DFT results

rVV10 gives Ge2InGaTe5 in P3m1 a DOS(E_F) of 0.408 states/eV per atom. PBE predicts that Mg2InVO6 in Cc (+3% biaxial strain in the (001) plane) has a computed bandgap energy of 1.88 eV. PBE predicts that ordered Ge1.5Si1.5C in R3m has a DOS within ~0.2 eV of E_F of 0.157 states/eV per atom. PBE predicts that BaCaSn2O6 in P4/mmm has a computed minimum direct band gap of 1.775 eV. LDA predicts that Sc2InGaS6 in Cm (remark: doubtful) has an electron effective mass of 0.51 m0. In experiments on GeO2 (P42/mnm), a = 4.396, c = 2.863 Å (tetragonal) and the density is 6.239 g/cm³ (α, tetragonal, 293 K). PBE predicts that tetragonal germanium dioxide (started as rutile) has a length of lattice vector a of 4.486 Å, a c lattice constant of 2.908 Å, a volumetric mass density of 5.937 g/cm³, a mean NN distance of 1.901 Å and a minimum nearest-neighbour distance for Ge of 1.901 Å. WC gives Mn3Co3AsP2 in P-6 a magnetic moment of 1.02 μB/atom. PBE gives Zn2GaAl3O8 in Cm a volume of 10.3 Å³ per atom. In experiments on GaN (P63mc), the volume is 11.52 Å³/atom (diffraction). Tersoff (force field) gives gallium nitride (GaN) a volume of 11.4 Å³ per atom. PBEsol+D4 gives sodium arsenide (Na3As) in P63/mmc (on the lattice of Na3Sb) a lowest q = 0 optical phonon frequency ν_opt (minus sign if imaginary) of 50.68 cm^-1. HSE06 predicts that BeCdHgSe3 in P3m1 has a computed minimum direct band gap of 1.163 eV. SevenNet-0 (machine-learned potential) predicts that Zr2Ag in I4/mmm has an enthalpy of formation of -0.10 eV atom⁻¹.